Task: estimate the PBE result for a (110)-oriented tetragonal RuRhCo2 surface in P4/mmm, #123 (film thickness 5.6 Å).
Answer: magnetic moment 0.9 μ_B/atom

Task: estimate the PBE result for orthorhombic Hf2Zr3C2N3 in Immm, #71.
Answer: calculated band-gap energy 0.0 eV

Task: estimate the r2SCAN result for a (11-20)-oriented hexagonal CsLiS surface in P63/mmc, #194 (film thickness 8.5 Å).
Answer: surface energy σ 0.3 J m-2

Task: estimate the PBE result for a (0001)-oriented quartz-type germanium dioxide surface (film thickness 7.6 Å).
Answer: ionization potential 8.2 eV

Task: estimate the HSE06 result for a Te dopant on a Br site (Te_Br) in hexagonal RbSn2AsBr2 in P-6m2, #187 (1 out of 8) (remark: doubtful).
Answer: calculated max. energy gap near EF 0.291 eV, M_tot per cell 0.500 Bohr magnetons and maximum spin magnetic moment on a single atom 0.061 Bohr magnetons

Q: What does PBEsol give for a (11-20)-oriented rhombohedral SnGeSeTe surface in R3m, #160 (film thickness 4.2 Å)?
A: The calculated direct band gap is 0.841 eV.

Task: estimate the PBEsol result for MgZnSnO4 in Imma.
Answer: conduction-band effective mass 0.22 m₀

Q: What does PBEsol give for Mn2Al2PbGe in P4mm?
A: The density of states within about 0.4 eV of the Fermi energy is 0.571 states/eV per atom, the spin polarization P close to the Fermi level is -45.51 % and the maximum spin magnetic moment on a single atom is 1.724 Bohr magnetons.

Q: What does r2SCAN give for a neutral C-on-Ge antisite defect (C_Ge) (site 2 of 2) in trigonal Si3CGe2 in P3m1, #156 (24 atoms/cell)?
A: The density of states within about 0.4 eV of the Fermi energy is 0.108 states/eV per atom.

Q: What does PBE give for a Fe dopant on a Ni site (Fe_Ni) in tetragonal nickel oxide in I4/mmm, #139 (biaxial ε∥ = +2.4% on (001), 25% Fe) (remark: not the ground state; doubtful)?
A: The c is 4.177 Å.

Task: estimate the PBE+D3 result for a neutral vacant As site (Va_As) (site 2 of 5) in trigonal Ga3Al3As5Sb in P3m1, #156 (36 atoms/cell) (remark: doubtful: the moment doesn't fit the electron count, so bands are partly filled on this k-mesh).
Answer: M_tot per cell 0.873 Bohr magnetons and maximum spin magnetic moment on a single atom 0.212 Bohr magnetons

Task: estimate the RPBE result for a (010)-oriented orthorhombic CoFe surface in Cmmm, #65 (film thickness 4.0 Å).
Answer: magnetic moment 2.3 μ_B/atom

Q: What does LDA give for a (010)-oriented orthorhombic Ni2GeSi surface in Pmc21, #26 (film thickness 17.0 Å) (remark: doubtful: it includes the strain energy of another functional's geometry)?
A: The surface energy σ is 2.4 J m-2.

Task: estimate the PBEsol result for hexagonal SrHfSi3O9 in P-6c2, #188.
Answer: formation energy per atom -3.1 eV/atom

Task: estimate the PET-MAD-S 1.6 (machine-learned potential) result for B2 TaMo.
Answer: Voigt–Reuss–Hill shear modulus 76.37 GPa, polycrystalline Young's modulus (Hill) 201.1 GPa, mixing energy relative to Mo and Ta in the Im-3m structure -209.6 meV per atom, Hill-averaged Poisson ratio 0.317, polycrystalline longitudinal sound velocity 4.560 km s⁻¹ and isotropic aggregate VS 2.361 km s⁻¹

Task: estimate the PBEsol result for a neutral Ta vacancy (next to 4 Nb and 4 Ta) in Ta3Nb in Fm-3m (32-atom cell).
Answer: density of states within about 0.4 eV of the Fermi energy 1.181 states/eV per atom

Q: What does r2SCAN+D3(BJ) give for an ultrathin sheet of monoclinic Ga4TeSe3 in P2/m, #10 (2 monolayers)?
A: The cleavage energy is 0.3 J m-2.

Q: What does SevenNet-0 (machine-learned potential) give for orthorhombic Cd3ZnTe2Se2 in Cmm2, #35?
A: The bulk modulus B is 41 GPa.

Task: estimate the MACE-MPA-0 (machine-learned potential) result for an O dopant on a C site (O_C) in rocksalt hafnium carbide (1 out of 16).
Answer: ΔE_sub -4.0 eV

Q: What does PBE give for a Cl dopant on a S site (Cl_S) (5-fold site) in a sheet of Sb4S3Te3 (1 out of 6)?
A: The calculated max. energy gap near EF is 0.448 eV and the calculated occupied-unoccupied gap is 0.000 eV.

Q: What does PBE+D3(BJ) give for a sheet of HfSeTe in P3m1 (2 layers)?
A: The cleavage energy is 0.5 J m-2.

Q: What does PET-OMat-S (machine-learned potential) give for N substituting for C in Al2CS in R3m (under -2% of biaxial strain in the (0001) plane (on the ordered crystal's own axes), 1 in 7)?
A: The ΔE_sub is -2.2 eV.

Q: What does PBEsol give for a (10-10)-oriented trigonal ZrTi2N3 surface in P-3m1, #164 (film thickness 10.6 Å)?
A: The work function is 4.0 eV.

Experimentally, SrCuSb (P63/mmc) has a = 4.527, c = 8.752 Å (powder, X-ray diffraction).
Q: What does r2SCAN give for hexagonal SrCuSb in P63/mmc, #194?
A: The lattice parameter a is 4.513 Å and the c is 8.899 Å.

When WMoS2Se2 (alloy, P63/mmc) is measured, the optical gap is 1.74 eV (nanostructure, UV-Vis absorbance).
Q: What does HSE06@PBE give for an ultrathin sheet of monoclinic WMoS2Se2 in Cm, #8 (layer number N = 1)?
A: The calculated band-gap energy is 2.1 eV.

Q: What does PBEsol give for a sheet of In2TeS?
A: The ionization potential is 5.3 eV.

Task: estimate the PBEsol result for orthorhombic Zr2TaRuO8 in Imm2, #44.
Answer: formation energy per atom -2.7 eV/atom

Task: estimate the SCAN result for a (001)-oriented B1 magnesium selenide surface (film thickness 10.9 Å).
Answer: E_vac − E_CBM 3.0 eV

Task: estimate the mBJ result for a neutral vanadium-on-Hf antisite defect in orthorhombic HfVO4 in Pmn21, #31 (24 atoms/cell).
Answer: M_tot per cell 5 Bohr magnetons and maximum spin magnetic moment on a single atom 1.633 Bohr magnetons

As measured, MgGeN2 (Pna21) has a band gap of 4.28 eV (film, optical transmittance).
Q: What does PBE0 give for trigonal magnesium germanium nitride in P3m1, #156?
A: The calculated max. energy gap near EF is 2.158 eV and the calculated occupied-unoccupied gap is 2.158 eV.

In experiments on HfN (Fm-3m), the work function is 3.7 eV.
Q: What does PBEsol give for the (110) surface of rock-salt HfN in Fm-3m (4.8 Å film)?
A: The work function is 3.7 eV.

Task: estimate the PBE result for a (11-20)-oriented rhombohedral Zn2SSe surface in R3m, #160 (film thickness 5.8 Å).
Answer: ionization potential 5.8 eV